First-principles data

[r2SCAN] Be2CO4 (I-42d), (101) surface (remark: may be polar): surface energy = 1.86 J/m²
[HSE06] TaAlSrBaO₆ (F4̄3m): computed least direct gap = 5.25 eV, density = 7.20 g/cm³, energy above competing phases = 19 meV/atom
[r2SCAN] chalcopyrite AIS: volume = 24.6 Å³ per atom [measured: volume = 24.16 Å³/atom (diffraction)]
[r2SCAN] ScAlTiO5 (P-1): energy of formation = -3.43 eV per atom
[r2SCAN] Cu3GaO6 (Pc): density = 6.25 g/cm³, cohesive energy = 4.08 eV/atom
[r2SCAN] Ti₂O₅B (Cmcm) (remark: the magnetic order is undecided): largest atomic moment = 0.37 μB, magnetisation = 0.14 T, size of the spin polarisation at Fermi level = 100 %, lead of parallel spins over the best other order = 2 meV per magnetic atom
[r2SCAN+U] NiSr₃O₅ (Pnnm): density = 5.38 g/cm³, energy above competing phases = 25 meV/atom, states at Fermi level = 0.27 per eV per atom
[r2SCAN] CuMoCa₂ (Immm): density = 3.70 g/cm³, energy above competing phases = 62 meV/atom, cohesive energy = 3.42 eV/atom, states at Fermi level = 0.62 per eV per atom
[r2SCAN+rVV10] BeGe₂P₂ (P4̄): energy of formation = -0.25 eV per atom
[r2SCAN] GeTcO₄ (P2₁/c): energy of formation = -1.73 eV per atom
[r2SCAN] CaLi₄SeI₄ (P3m1): bulk modulus = 11 GPa
[r2SCAN+rVV10] MoTaRhO₇ (P1̄): density = 7.30 g/cm³, energy above competing phases = 16 meV/atom, cohesive energy = 6.17 eV/atom